Task: estimate the DFT-r2SCAN result for rhombohedral NaAgCl<sub>6</sub> in R-3.
Answer: formation energy per atom -0.52 eV/atom

Q: What does DD-PBE0 give for LiNbO3-type lithium tantalate (+3% uniaxial strain along [0001], other dimensions held)?
A: The computed minimum vertical band gap is 5.749 eV.
In experiments on unstrained LiTaO3 (R3c), the smallest direct gap is 4.9 eV (298 K).

Task: estimate the MACE-MPA-0 (machine-learned potential) result for Cs4TlBr5 in I4.
Answer: wavenumber of the lowest-lying optical phonon at the Brillouin zone centre (negative if imaginary) 28.47 cm-1

Q: What does evGW0@PBEsol give for tetragonal RbScO<sub>2</sub> in I-42d?
A: The computed minimum vertical band gap is 5.308 eV.

Q: What does vdW-DF-cx give for B1 lead(II) selenide (-0.5% biaxial strain in the (110) plane)?
A: The computed energy gap is 0.40 eV.
In the lab, unstrained PbSe (Fm-3m) shows a band gap of 0.26 eV (295 K, optical absorption edge).

Q: What does r2SCAN+rVV10+SOC give for tetragonal Cs<sub>2</sub>PbF<sub>2</sub>Cl<sub>2</sub> in I4/mmm?
A: The formation energy per atom is -2.37 eV/atom.

Q: What does DFT-r2SCAN give for rhombohedral InGa<sub>6</sub>N<sub>7</sub> in R3m?
A: The wavenumber of the lowest-lying optical phonon at the Brillouin zone centre (negative if imaginary) is 55.61 cm-1, the lattice thermal conductivity (κ<sub>xx</sub> + κ<sub>yy</sub> + κ<sub>zz</sub>)/3 at room temperature is 86.81 W/m-K, the κ<sub>L</sub> (⊥ c, 300 K) is 105.2 W/m-K, the lattice contribution to the c-axis thermal conductivity at room temperature is 50.03 W/m-K and the average lattice thermal conductivity of the isotopically pure crystal at room temperature is 102.9 W/m-K.

Q: What does DFT-PBEsol give for monoclinic In<sub>5</sub>GaAs<sub>2</sub>Sb<sub>4</sub> in Cm?
A: The average volume per atom is 31.3 A^3/atom.

Task: estimate the r2SCAN+SOC result for ScHfMo4 in F-43m (at 5 GPa).
Answer: average volume per atom 17.5 A^3/atom

Task: estimate the HSE12s result for tetragonal ErSF in P4/nmm (remark: not the ground state).
Answer: maximum spin magnetic moment on a single atom 2.928 μB

Q: What does DFT-PBEsol give for cubic IrPdCuAl in F-43m (-0.5% uniaxial strain along [110])?
A: The wavenumber of the lowest-lying optical phonon at the Brillouin zone centre (negative if imaginary) is 153.7 cm-1.

Task: estimate the HSE06+D3 result for monoclinic Li<sub>2</sub>TeIBr<sub>5</sub> in Cm (-1% uniaxial strain along [100]).
Answer: computed energy gap 2.81 eV

Q: What does MS2 give for cubic TaMn in Pm-3m?
A: The average volume per atom is 14.0 A^3/atom.

Q: What does RS-DDH give for berndtite (tin(IV) sulfide) in P-3m1 (+2.25% shear strain between [1-100] and [0001])?
A: The computed energy gap is 2.30 eV.
As measured, unstrained SnS2 (P-3m1) has a band gap of 2.34 eV (indirect absorption edge at 5-300 K).

Task: estimate the PET-MAD-S 1.6 (machine-learned potential) result for trigonal W<sub>2</sub>TiSi<sub>2</sub>C<sub>5</sub> in P3m1.
Answer: elastic constant C<sub>44</sub> 65.86 GPa, polycrystalline Poisson's ratio ν (Hill average) 0.313, longitudinal sound velocity v<sub>l</sub> (polycrystalline) 6.560 km/s, polycrystalline transverse sound velocity 3.421 km/s and Debye temperature (elastic) 500.1 K

Q: What does DFT-r2SCAN give for trigonal InAlPAs in P3m1 (-3% uniaxial strain along [1-100])?
A: The cell length a is 4.005 Å, the cell length c is 6.740 Å, the ρ<sub>calc</sub> is 4.304 g/cc, the average distance from each atom to its closest neighbor is 2.423 Å, the shortest bond length from Al to its first coordination sphere is 2.364 Å and the longest center-to-vertex distance in the Al coordination polyhedron is 2.479 Å.

Task: estimate the DFT (LDA) result for trigonal tin sesquisulfide in P-3m1 (on the lattice of Sn2Se3) (remark: without LO-TO splitting).
Answer: highest phonon wavenumber at q = 0 (without LO–TO splitting) 253 cm-1

Q: What does N12 give for tetragonal TaNb<sub>3</sub>C<sub>4</sub> in I4/mmm?
A: The computed energy gap is 0.00 eV.

Task: estimate the DFT-r2SCAN result for rock-salt HgS in Fm-3m.
Answer: average volume per atom 21.0 A^3/atom
In experiments on HgS (F-43m), the volume is 25.05 Å³/atom (diffraction).

Q: What does PET-OMAD-S (machine-learned potential) give for tetragonal MgP<sub>2</sub> in I4<sub>1</sub>22?
A: The formation energy per atom is -0.39 eV/atom.

Q: What does B3PW91 give for tetragonal Ti<sub>2</sub>Ir<sub>2</sub>BiSb in P-4m2 (on the lattice of Hf2Ir2BiSb)?
A: The computed minimum vertical band gap is 1.798 eV.

Q: What does DFT-HSE06 give for monoclinic MgZnSeTe in Cc?
A: The computed energy gap is 2.69 eV.

Q: What does DFT-PBEsol give for A15 V3Ir in Pm-3n (-1.5% uniaxial strain along [001])?
A: The average volume per atom is 13.1 A^3/atom.
As measured, unstrained V3Ir (Pm-3n) has a volume of 13.70 Å³/atom (diffraction).

Q: What does HSE03 give for TiRuNiAl in F-43m (on the lattice of TiFeNiAl)?
A: The maximum spin magnetic moment on a single atom is 0.716 μB.